First-principles data

crystal, symmetry, case, theory, remark, highest zone-center phonon [cm⁻¹], experiment
PdP2, C2/c, -, PET-OMat-S (machine-learned potential), without LO-TO splitting, 443, -
ordered Ga0.25Al0.75N, No. 156, +1.6% axial strain in the [0001] direction, PET-MAD-S 1.6+D3(BJ) (machine-learned potential), without LO-TO splitting, 814, -
ordered Al0.25In0.5Ga0.25As, No. 111, "ε = +1.6% along [001], all other strain components zero", PBEsol, without LO-TO splitting, 327, -
K5AgSe3, No. 189, "(0001) biaxial strain, ε = +1.5%", PBEsol, without LO-TO splitting, 165, -
ordered Ge0.25Si0.75, No. 160, "(0001) biaxial strain, ε = -0.75%", GFN1-xTB (tight binding), without LO-TO splitting, 454, "Ge0.25Si0.75 (diamond-type random alloy, Fd-3m): highest zone-centre phonon 502 cm⁻¹ (film, 300 K, Raman scattering)"
zinc-blende BP, F-43m, -, PBE+D3(BJ), without LO-TO splitting, 835, "highest zone-centre phonon 794 cm⁻¹ (zinc blende, 300 K, Raman scattering)"
Mn3Fe5, No. 35, -, MACE-MPA-0 (machine-learned potential), without LO-TO splitting, 242, -
Ni3Sb, No. 194, "(0001) biaxial strain, ε = +1.5%", PET-OMAD-S (machine-learned potential), without LO-TO splitting, 270, -
ScSbSe2Te, -, isolated sheet, WC, without LO-TO splitting, 260, -
ZrWSi4, No. 12, -, PET-MAD-S 1.6 (machine-learned potential), without LO-TO splitting, 373, -
Pd3Ir3GeSi2, No. 174, -, MACE-MPA-0 (machine-learned potential), without LO-TO splitting, 361, -
TaAs2 (tantalum diarsenide), No. 12, "(010) biaxial strain, ε = -0.8%", PBEsol, without LO-TO splitting, 292, "unstrained TaAs2 (monoclinic, C2/m): highest zone-centre phonon 286.3 cm⁻¹ (single crystal, 10 K, polarized Raman scattering)"
MoSTe, No. 160, "(0001) biaxial strain, ε = +2.4%", PBE+D3(BJ), without LO-TO splitting, 403, -
wurtzite CdTe, P63mc, -, SevenNet-l3i5 (machine-learned potential), without LO-TO splitting, 133, CdTe (F-43m): highest zone-centre phonon 141 cm⁻¹ (Raman scattering)
CuAlSiSe4, I-4, -3% biaxial strain in the (001) plane, PBE, without LO-TO splitting, 414, -
ordered Ge0.75Si0.25, No. 115, +1% axial strain in the [001] direction, r²SCAN, without LO-TO splitting, 403, -
CsCl-type HfCo, -, -, r²SCAN, without LO-TO splitting, 182, -
FePtMn6, Cmcm, -, PET-OMat-S (machine-learned potential), without LO-TO splitting, 275, -
LiCaAgAl, No. 216, pressure: 2.5 GPa, PBEsol, without LO-TO splitting, 329, -
ordered TiTa0.5Nb0.5Ru2, No. 123, -, PET-OMat-S (machine-learned potential), without LO-TO splitting, 259, -
SrHF (strontium hydride fluoride), No. 216, "(001) biaxial strain, ε = +0.75%", PBEsol, without LO-TO splitting, 828, -
TaP (tantalum phosphide), No. 187, same cell size and shape as MoP, PBEsol, without LO-TO splitting, 428, "unstrained TaP (I41md): highest zone-centre phonon 411 cm⁻¹ (single crystal, Raman at room temperature)"
ZrWO5, No. 38, -, SevenNet-0 (machine-learned potential), without LO-TO splitting, 867, -
Ti2Ta2Co5Ni, No. 123, -, SevenNet-0 (machine-learned potential), without LO-TO splitting, 218, -